Crystal  Space group  System  Functional  Remark  Result  expt.
rhombohedral Cs₂Rb₂HgBi₂  R3̄m  -  HSE06 hybrid DFT  -  a 6.491 Å; cell length c 32.29 Å; density ρ 4.462 g/cm3; mean distance to the closest neighbouring atom 3.424 Å; smallest interatomic separation 2.753 Å  -
hexagonal CoNb₃S₆  P6₃22  Sn_Nb (site 1 of 2), 1-in-12 replacement  r2SCAN meta-GGA  doubtful: a missing or small moment may come from starting with too little spin, or none  a 5.800 Å; cell length c 11.72 Å  -
antiperovskite Ca₃SnO  -  La_Ca, 1-in-21 replacement  r2SCAN meta-GGA  -  a 4.834 Å; average distance from the impurity site to the 2 nearest atoms 2.459 Å; volumetric strain based on volume per atom 1.053 %  -
monoclinic Ba₄AgP  P2/m  -  r2SCAN meta-GGA  -  a 7.902 Å; lattice parameter b 4.690 Å; cell length c 8.278 Å; density ρ 3.725 g/cm3; mean distance to the closest neighbouring atom 3.197 Å; mean P–neighbor distance (6 nearest neighbors) 3.187 Å  -
orthorhombic Ra₂MgSb₂  Ibam  Ba_Ra, 1-in-12 replacement  r2SCAN meta-GGA  -  a 7.615 Å; lattice parameter b 14.71 Å; cell length c 7.205 Å; average distance from the impurity site to the 8 nearest atoms 3.688 Å; volumetric strain based on volume per atom -0.517 %  -
triclinic NiAu₅In₄  P1̄  Ga_In (next to 4 Au and 2 Ni), 1-in-12 replacement  r2SCAN meta-GGA  doubtful: the k-mesh, or the interpolation on it, may be too coarse  a 3.889 Å; cell length c 9.802 Å  -
monoclinic Bi₃PS₃  P2₁/m  Cl_S (site 2 of 3), 1-in-12 replacement  r2SCAN meta-GGA  -  a 8.039 Å; lattice parameter b 4.166 Å; cell length c 11.51 Å; average distance from the impurity site to the 3 nearest atoms 2.960 Å; volumetric strain based on volume per atom -1.062 %  -
tetragonal ordered Ba₀.₈Sr₀.₂Au  P4/mmm  Cd_Au (site 1 of 3), Cd doping level: 10%  r2SCAN meta-GGA  -  a 3.962 Å; cell length c 19.97 Å; average distance from the impurity site to the 8 nearest atoms 3.525 Å; volumetric strain based on volume per atom 1.481 %  -
TaP  I41md  -  r2SCAN meta-GGA  -  a 3.325 Å; cell length c 11.40 Å; density ρ 11.17 g/cm3; mean distance to the closest neighbouring atom 2.525 Å; mean Ta–neighbor distance (6 nearest neighbors) 2.532 Å  a = 3.318, c = 11.339 Å (295 K, powder X-ray diffraction), density 10.9 g/cm³ (NbAs type)
tetragonal Pt₅Ni₃  P4/mmm  Zn_Ni (site 1 of 2), Zn doping level: 16.7%  DFT (PBEsol)  -  a 2.717 Å; cell length c 14.66 Å; average distance from the impurity site to the 12 nearest atoms 2.656 Å; volumetric strain based on volume per atom 0.917 %  -
cubic Cu₃FeSe₄  P4̄3m  Cr_Fe, 1-in-4 replacement  DFT (PBEsol)  -  a 5.443 Å; average distance from the impurity site to the 4 nearest atoms 2.319 Å; volumetric strain based on volume per atom 0.228 %  -
tetragonal Hf₃Ir₅B₂  P4/mbm  -  r2SCAN meta-GGA  -  a 9.236 Å; cell length c 3.374 Å  a = 9.261, c = 3.323 Å (diffraction)
In2Ga5P4As3  Cm  -  r2SCAN meta-GGA  -  a 17.50 Å; lattice parameter b 4.001 Å; cell length c 9.808 Å  -
trigonal ordered Zr₀.₅Ti₀.₅N  P3̄m1  -  r2SCAN meta-GGA  -  a 3.124 Å; cell length c 15.30 Å; density ρ 6.436 g/cm3; mean distance to the closest neighbouring atom 2.200 Å; smallest interatomic separation 2.157 Å  -
Sr2ZnO3  Pnma  -  HSE06 hybrid DFT  -  a 7.242 Å; lattice parameter b 3.479 Å; cell length c 13.94 Å  -
PdSe2  Pbca  Ag substituting for Pd, 1 in 8  DFT (PBEsol)  -  a 6.183 Å; lattice parameter b 6.185 Å; cell length c 6.184 Å; average distance from the impurity site to the 6 nearest atoms 2.702 Å; volumetric strain based on volume per atom 2.180 %  -